[DSH] AgCdIrH₆ in F-43m, same cell size and shape as NaCdIrH₆: calculated lowest direct band-gap energy E_dir = 4.918 eV
[HSE06] In2AlGaSe6 in P1: calculated lowest direct band-gap energy E_dir = 1.952 eV
[r2SCAN] RbCsMgBrCl3 in I4mm, +3% biaxial strain in the (001) plane: calculated lowest direct band-gap energy E_dir = 5.256 eV
[DD-r2SCANH] Mg2HgI4 in R-3m: calculated lowest direct band-gap energy E_dir = 4.664 eV
[HSE06] GaAl₄P₂As₃ in I-4m2, +1.5% uniaxial deformation along [110], cell otherwise fixed: calculated lowest direct band-gap energy E_dir = 2.210 eV
[PBEsol+D3(BJ)] NaLiRb₂S₂ in C2: calculated lowest direct band-gap energy E_dir = 1.862 eV
[HSE06] ordered Ga₀.₂₅Al₀.₇₅N in Pm: calculated lowest direct band-gap energy E_dir = 4.957 eV [measured: Ga0.25Al0.75N (alloy, wurtzite, P63mc): band gap = 5.25 eV (film, 300 K, deep-UV photoluminescence)]
[DD-PBE0] InAl₃P₂As₂ in R3m, 6 GPa: calculated lowest direct band-gap energy E_dir = 2.708 eV
[r2SCAN+rVV10] Zn₃TeS₂ in I2₁2₁2₁, +1% biaxial strain parallel to (001): calculated lowest direct band-gap energy E_dir = 1.520 eV
[r2SCAN] Ag₃VTe₄ in P-43m, -2% biaxial strain parallel to (110): calculated lowest direct band-gap energy E_dir = 0.830 eV
[HSE06] Mg2CuAlSe4 in I-42m, -3% biaxial strain in the (100) plane: calculated lowest direct band-gap energy E_dir = 2.773 eV, strain energy E_s = 8.760 meV per atom, average of the two in-plane principal stresses (tension taken as positive) = -1.980 GPa
[HSE06] Rb2NaAlCl6 in Fm-3m: calculated lowest direct band-gap energy E_dir = 5.622 eV, median photon energy hν for optical transitions = 11.71 eV
[HSE06] Mg₂Si in Fm-3m, +3% biaxial strain parallel to (110): calculated lowest direct band-gap energy E_dir = 2.058 eV [measured: unstrained Mg2Si (Fm-3m): smallest direct gap = 2.17 eV]
[DD-r2SCANH] wurtzite ZnS in P63mc: calculated lowest direct band-gap energy E_dir = 3.909 eV [measured: band gap = 3.91 eV (2H, 2 K, gap at Gamma)]
[HSE06] Cu3O in P-31m, at 12 GPa (remark: doubtful): calculated lowest direct band-gap energy E_dir = 0.851 eV
[HSE06] LuCuO₂ in P6₃/mmc, -1% biaxial strain parallel to (10-10): calculated lowest direct band-gap energy E_dir = 4.088 eV